DFT results

## HfZrSe4, sheet, +1.2% uniaxial strain in its plane, at right angles to a shortest lattice vector
HSEsol results
EA: 5.00 eV

## B2 NiAl
PET-OMAD-S (machine-learned potential) results
Hill-averaged shear modulus G$_{H}$: 61.54 GPa
Hill Young's modulus E$_{H}$: 163.1 GPa
c$_{11}$: 187.7 GPa
c$_{12}$: 139.6 GPa
c$_{44}$: 113.2 GPa
expt.: shear modulus = 71.5 GPa (B2, 298 K), Young's modulus = 206 GPa (B2), C11 = 212 GPa, C12 = 143.2 GPa (single crystal), C44 = 116 GPa

## hexagonal diamond Si [P6$_{3}$/mmc, No. 194], +2.4% uniaxial strain along [0001], other dimensions held
modified Tersoff (force field) results
remark: without LO-TO splitting
highest optical phonon frequency at Γ: 602 cm^-1
expt.: unstrained Si (4-layer polytype, P63/mmc): highest zone-centre phonon = 516 cm⁻¹ (powder, Raman at room temperature)

## rhombohedral Cd1 Mn1 O6 Ti2 [R3, No. 146], +1.2% shear strain between [11-20] and [0001]
PBE+U results
net spin moment: 0.50 Bohr magnetons per atom

## rhombohedral ordered AlTe$_{0.5}$Se$_{0.5}$ [R3m, No. 160]
LDA results
calculated E$_{g}$ (direct): 1.119 eV

## trigonal ordered Cd$_{0.875}$Zn$_{0.125}$S [P3m1, No. 156], +1.6% biaxial strain in the (11-20) plane, other dimensions held
mBJ results
calculated E$_{g}$ (direct): 2.667 eV

## HfVNb2N4 [P2/m]
LDA results
a-axis length: 5.254 Å
lattice constant b: 3.058 Å
lattice parameter c: 5.325 Å
calculated density: 9.705 g/cc
average nearest-neighbor distance: 2.134 Å
lattice parameter β (conventional cell): 109.5 °

## In2Ga4NSb5 [P3m1]
LDA results
electronic density of states near the Fermi level (within about 0.4 eV): 0.203 states/eV per atom